Simulation summary

## ScSbGa2O6 in R3
DFT-PBEsol results
calculated bandgap: 2.43 eV

## Ag4 S6 Si1 Sn1 in Cm, monoclinic
DFT-HSE06 results
calculated bandgap: 0.93 eV

## Co1 Pt1 in R-3m, rhombohedral, keeping the PtRu lattice
DFT-PBEsol results
calculated bandgap: 0.00 eV
measured: unstrained Co1 Pt1 (P4/mmm): band gap 0 eV (metallic, no gap)

## VZr3Se5Te3 in P3m1, on the lattice of VPt3Se5Te3
DFT-HSE06 results
calculated bandgap: 0.00 eV

## Fe1 Ru1 Sn1 Zr1 in F-43m, cubic
DFT-r2SCAN results
calculated bandgap: 0.25 eV

## WMoS4 in P-6m2
HSE06+D3(BJ) results
calculated bandgap: 1.47 eV
measured: WMoS4 (alloy, P63/mmc): band gap 1.4 eV (photoluminescence at ambient conditions)

## Au1 Cu2 Ga1 Te4 in Fmm2, orthorhombic
DFT-HSE06 results
calculated bandgap: 0.00 eV

## Ir1 Pd5 in C2/m, monoclinic
DFT-r2SCAN results
calculated bandgap: 0.00 eV

## Y2S3 in Ia-3
DFT-HSE06 results
calculated bandgap: 3.18 eV
measured: Y2S3 (monoclinic, P21/m): band gap 2.58 eV

## Y3PdZn2 in P4/mmm
DFT (LDA) results
calculated bandgap: 0.00 eV

## Nb1 Pt1 S2 Se2 in R3m, rhombohedral, 3 GPa
r2SCAN+rVV10 results
calculated bandgap: 0.00 eV

## Y2Rh6Al3B in P-6m2
DFT-HSE06 results
calculated bandgap: 0.00 eV

## Ca1 N1 P1 Pb2 in P4/mmm, tetragonal
DFT-HSE06 results
calculated bandgap: 0.00 eV

## Ge1 In1 Te3 in P-31m, trigonal
N12-SX results
calculated bandgap: 1.04 eV

## Mg2AlBiO6 in R3
DFT-r2SCAN results
calculated bandgap: 2.07 eV

## Fe1 Hf1 Pd6 in P4/mmm, tetragonal, (001) in-plane biaxial strain of -0.8%
HSE12s results
calculated bandgap: 0.00 eV